Computed values

r2SCAN+D3(BJ) gives an ultrathin sheet of PbSeTeZn (2L, θ = 180°, Se atop Zn) (remark: doubtful) an electron affinity of 4.28 eV.
r2SCAN+D3(BJ) predicts that Br₂Cl₂Zr (space group P2/c, no. 13) has a formation energy of -1.98 eV per atom.
In the lab, Nb3Sb (Pm-3n) shows a volume of 18.24 Å³/atom (diffraction). MS-B86bl predicts that Nb3Sb (space group Pm-3n) has a volume of 18.2 Å³ per atom.
HSE06 gives AsCsCu₃KPRb (space group R3m, no. 160) (periodic 2/2 multilayer) a theoretical band gap of 2.08 eV.